BaNiSn3 (I4mm): theory against experiment

### Lattice constant c
| source | value | notes |
|---|---|---|
| DFT-r2SCAN | 10.95 Å | calculated |
| experiment | 10.93 Å | single crystal, single-crystal X-ray diffraction |

### Lattice constant a
| source | value | notes |
|---|---|---|
| DFT-r2SCAN | 4.83 Å | calculated |
| experiment | 4.82 Å | single crystal, single-crystal X-ray diffraction |